* GeMo₂Nb₂S₈ (space group P2₁/c): HSE06 calculated band gap Eg 1.30 eV
* Ag₂Cd₂Hg₄In₂S₉Te (space group C2): an optimally tuned hybrid (PBE-based) optimally tuned αSR 31.3 %, position variance ⟨r²⟩ − ⟨r⟩² of the tuning Wannier function 2.56 Å²
* H₂O₄Pb₃ (space group P-42₁c): vdW-DF-cx V/N 16.3 Å³ per atom
* Al₆Ni₉Si₁₀ (space group R3m): r²SCAN V/N 13.1 Å³ per atom
* Cd₅Hg₄S₅Se₄ (space group C222): r²SCAN+rVV10 calculated smallest direct gap 0.46 eV
* As₂Cs₂HfNi (space group P-4m2): r²SCAN+rVV10 (remark: the magnetic order is undecided) magnetization M 0.05 μ_B/atom
* Cs₂MgS₂ (space group P-4m2), treated as non-magnetic: r²SCAN+rVV10 enthalpy of formation -1.34 eV per atom
* Cl₆MgPb (space group P-31c), (0001)-oriented surface: r²SCAN VBM depth below vacuum 8.56 eV
* cubic perovskite AlLaO₃: r²SCAN mass per unit volume 6.54 g/cm3, decomposition energy (negative if stable) -67 meV/atom, crystal binding energy relative to isolated atoms 6.82 eV per atom; vs observed: AlLaO3 (perovskite, R-3c): density = 6.532 g/cm³ (from unit-cell volume)
* Y2Pd2O7 (space group Fd-3m): HSE06 calculated band gap Eg 2.69 eV
* BeHgSi2As4 (space group I-4), (100) surface: r²SCAN+rVV10 surface energy γ 0.74 J m⁻²
* Ba₅LaP₃₂Th₂₅ (space group P2/m): PBEsol, for its lowest face surface energy γ 0.67 J m⁻²
* Bi₄Cu₃La₃ (space group I-43d): r²SCAN+rVV10 enthalpy of formation -0.78 eV per atom
* Al₇InSb₈ (space group Pmn2₁): HSE06 with spin-orbit coupling Eg(HSE06) − Eg(HSE06+SOC) 0.11 eV
* NiSbAs (space group P213): r²SCAN magnetization M 0.00 μ_B/atom
* AlGe₂Si₃Zr₃ (space group Cmcm), (1 5 0)-oriented surface: r²SCAN surface energy γ 1.79 J m⁻²
* Ge₂SSe₃ (space group P2): G0W0@r²SCAN calculated G0W0 band gap 2.27 eV
* Ti4VN5 (space group C2/m): PBEsol V/N 9.1 Å³ per atom
* Ir₂Pt₂RhRu (space group P2/m): r²SCAN K0 313 GPa
* Ta8Pt2C7 (space group P-3m1), (0001) surface: RPBE (remark: on (0001), O next to Pt, H to Pt and Ta) RPBE dissociative adsorption energy of H₂O (adjacent fragments) 0.76 eV
* RhScTe (space group P6₃mc): r²SCAN enthalpy of formation -1.16 eV per atom
* Cl₂Hg (space group P4₂/mnm): an optimally tuned hybrid (PBE-based) optimally tuned αSR 41.3 %, position variance ⟨r²⟩ − ⟨r⟩² of the tuning Wannier function 1.61 Å²
* K₂O₃Te (space group P-3), (01-11)-oriented surface: r²SCAN+rVV10 (remark: perhaps lowered by a distortion) surface energy γ 0.38 J m⁻²
* Nb2O5 (space group P42/m): r²SCAN K0 47 GPa
* Cu₂₄O₃₂PdSr₇ (space group Cmm2): r²SCAN+U V/N 13.2 Å³ per atom
* F₇O₄Sb₃ (space group P2₁/m): r²SCAN+rVV10 V/N 12.7 Å³ per atom
* Cs₃CuLi₂S₂Se (space group Pmmn): DD-RSH-CAM with spin-orbit coupling calculated band gap Eg 3.50 eV
* Al₂MgO₄ (space group P2₁3): r²SCAN magnetization M 0.00 μ_B/atom
* AgNiO2 (space group P1): r²SCAN (remark: the magnetic order is undecided) site magnetic moment (max.) 0.80 μ_B, net magnetization 0.10 T, abs((N_↑ − N_↓)/(N_↑ + N_↓)) at EF 55 %, energy of the lowest non-ferromagnetic order relative to the ferromagnetic state 0.0 meV per magnetic atom; vs observed: AgNiO2 (2H hexagonal, charge-ordered sqrt3 x sqrt3 cell, P6322): ordered moment = 1.522 μB (for Ni, 4 K, neutron powder diffraction)
* LiCuMgSiO4 (space group Pc): r²SCAN energy gain upon hole self-trapping 0.71 eV, hole polaron level above the VBM 1.60 eV
* Bi₂O₄Zn (space group P4/ncc): HSE06 V/N 15.9 Å³ per atom
* Bi₁₂O₂₀Ru (space group I23): HSE06 calculated smallest direct gap 2.08 eV, calculated SOC-corrected band gap 1.76 eV